We ran PBE on the (11-20) surface of Pb5S3Se2 [R-3m] (6.3 Å film) (remark: doubtful: it includes the strain energy of another functional's geometry) and found that its surface energy σ is 0.53 J m-2. When a CsRbSiBrI₅(010) slab [Imm2, no. 44] (15.9 Å thick) is calculated with LDA, the calculated lowest direct bandgap is 0.228 eV. When an isolated sheet of GeBi₂Te₄ [R-3m, no. 166] (layer count 1) is calculated with HSEsol, the calculated lowest direct bandgap is 1.414 eV. Experimentally, bulk GeBi2Te4 (R-3m) has a band gap of 0.2 eV (0 K). We ran revPBE on an isolated sheet of boron nitride (BN) [P-6m2, no. 187] (2 layers thick) (remark: doubtful) and found that its ionization potential is 5.76 eV. We ran r²SCAN on a TaVO₅(010) slab [P2₁/m, no. 11] (7.4 Å thick) and found that its electron affinity (EA) is 4.99 eV. We ran LAK on TiTaSi₂ [Immm, no. 71] and found that its density of electronic states g(E) within roughly 0.4 eV on either side of the Fermi level is 0.423 states/eV per atom. We ran optB88-vdW on Sn_Si (site 2 of 2) in TaTi₃Si₄ [Pmmm, no. 47] (doped with 12.5% tin) and found that its density of electronic states g(E) within roughly 0.4 eV on either side of the Fermi level is 0.597 states/eV per atom. We ran HSE06@PBE on a BeZnO₂(110) slab [I-42d, no. 122] (4.6 Å thick) and found that its calculated lowest direct bandgap is 4.480 eV. When an isolated sheet of ε-gallium(II) selenide (layer count 1) is calculated with PBE+D3(BJ), the electron affinity (EA) is 3.80 eV. In the lab, GaSe (phase not stated) shows an electron affinity of 3.35 eV. We ran r²SCAN on P_Si (site 5 of 6) in MoSi₃C₄ [Cm, no. 8] (substitution level 1/12) and found that its density of electronic states g(E) within roughly 0.4 eV on either side of the Fermi level is 0.200 states/eV per atom. We ran MACE-MPA-0 (machine-learned potential) on SnPbSe2 [P4/mmm] and found that its Γ-point frequency of the computational cell's topmost phonon branch is 90.70 cm^-1. We ran MACE-MPA-0 (machine-learned potential) on In₄GaAlN₆ [Cm, no. 8] and found that its Debye temperature derived from elastic moduli is 438.9 K. When Be_P× in K₄BePAs [R3m, no. 160] (28 atoms per supercell) is calculated with PBE+D3 (remark: doubtful: a missing or small moment may come from starting with too little spin, or none), the calculated widest gap in the density of states around E_F is 0.645 eV and the calculated gap between the highest occupied and lowest unoccupied levels is 0.000 eV. When ordered Hf₀.₅Zr₀.₂₅Ti₀.₂₅S₂ [P2/m, no. 10] is calculated with PBE+D3(BJ), the volumetric mass density is 4.989 g/cc, the average nearest-neighbour interatomic distance is 2.497 angstrom, the average distance from Zr to its 6 nearest neighbors is 2.547 angstrom and the average distance from Ti to its 6 nearest neighbors is 2.449 angstrom. We ran WC on a (010)-oriented film of iron monoboride (FeB) (thickness of about 7 Å, with substitution of the outermost Fe by Co) and found that its work function Φ is 5.10 eV. We ran LDA on CrMnTe2 [P-3m1] and found that its density of electronic states g(E) within roughly 0.2 eV on either side of the Fermi level is 0.616 states/eV per atom, its average v_F is 3.578 10⁵ m/s, its DOS spin polarization near E_F is 6.37 % and its largest local spin magnetic moment μ_spin is 4.029 Bohr magnetons. We ran TPSS on Pb substituting for Al in V3Al [Pm-3n] (1 in 8) and found that its largest local spin magnetic moment μ_spin is 0.015 Bohr magnetons. When an isolated sheet of ordered Al₀.₇₅Ga₀.₂₅Te₀.₅Se₀.₂₅S₀.₂₅ is calculated with HSE06 (remark: doubtful: it includes the strain energy of another functional's geometry), the mixing energy relative to isostructural Al₄Te₂SeS and Ga₄Te₂SeS sheets is 11.06 meV/atom. When ordered PtS₀.₅Te₁.₅ [P3m1, no. 156] is calculated with LDA, the average volume per atom is 22.0 A^3/atom. When a B1 zirconium mononitride(110) slab (4.8 Å thick) is calculated with PBEsol, the density of electronic states g(E) within roughly 0.2 eV on either side of the Fermi level is 0.594 states/eV per atom. When Al substituting for Si (site 4 of 4) in Hf2TiMoSi4 [Pm] (1 in 16) is calculated with PBE, the length of lattice vector a is 5.112 angstrom, the lattice constant b is 3.756 angstrom, the c-axis length is 6.663 angstrom, the ⟨d⟩ from the doped site to its 9 NNs is 2.676 angstrom and the change in cell volume per atom is 0.672 %. When a HfSnS₄(010) slab [Pc, no. 7] (6.3 Å thick) is calculated with PBEsol, the average nearest-neighbour interatomic distance is 2.447 angstrom, the slab thickness d between the centres of the outermost atoms is 5.562 angstrom and the min. internuclear distance is 2.415 angstrom. We ran HSE06@PBE on Se_S× in ordered Cd₀.₅Zn₀.₅S₀.₅Se₀.₅ [P3m1, no. 156] (36-atom supercell, -1.5% in-plane biaxial strain, (0001)-oriented in the ordered crystal's frame) and found that its calculated widest gap in the density of states around E_F is 1.698 eV and its calculated gap between the highest occupied and lowest unoccupied levels is 1.698 eV. Experiment gives Cd0.5Zn0.5S0.5Se0.5 (wurtzite, P63mc) a band gap of 2.45 eV (film, 300 K, optical transmission). We ran LDA on Sb_Ge (next to 2 Si and 2 Sn) in SnSi₂Ge₃ [Cm, no. 8] (biaxial ε_∥ = +2.4% on (001), doping level 1/15) (remark: doubtful: it includes the strain energy of another functional's geometry) and found that its substitution energy is 0.43 eV. We ran r2SCAN+rVV10 on an isolated sheet of InGaSe₃ [R3m, no. 160] (layer count 1) and found that its formation energy per atom is -0.62 eV atom⁻¹. We ran r²SCAN on V_Fe× in FeNiB₂ [Pmn2₁, no. 31] (32-atom host supercell, chemical potentials taken from the elemental phases) (remark: doubtful: it includes the strain energy of another functional's geometry) and found that its formation enthalpy is 1.22 eV. We ran PBE on a c-silicon(110) slab (H-terminated 13.6 Å slab) and found that its electron affinity (EA) is 3.74 eV. We ran r²SCAN on P_S (site 3 of 8) in ordered Cd₀.₁₂₅Zn₀.₈₇₅S [P3m1, no. 156] (doped with 12.5% phosphorus) and found that its length of lattice vector a is 3.820 angstrom, its c-axis length is 25.65 angstrom, its ⟨d⟩ from the doped site to its 4 NNs is 2.380 angstrom and its change in cell volume per atom is 0.082 %. When TaNb₂Cr₃N₆ [P31m, no. 157] is calculated with optB86b-vdW, the net magnetization is 0.36 Bohr magnetons per atom. When Ba₂CuO₂Cl [R-3m, no. 166] is calculated with PBEsol, the length of lattice vector a is 4.232 angstrom and the c-axis length is 28.12 angstrom. As measured, it has a = 4.264, c = 28.57 Å (X-ray diffraction). When V_O× in CsYO₂ [P6₃/mmc, no. 194] (32 atoms per supercell) is calculated with PBEsol, the mean outward NN displacement Δr around the defect is 0.077 angstrom and the maximum host-atom displacement Δr_max is 0.079 angstrom. We ran PBEsol on fluorite cerium dioxide and found that its calculated energy band gap is 1.97 eV. Experiment gives CeO2 (Fm-3m) an optical gap of 3.25 eV (from O 2p to Ce 4f states, at an unstated temperature, by diffuse reflectance).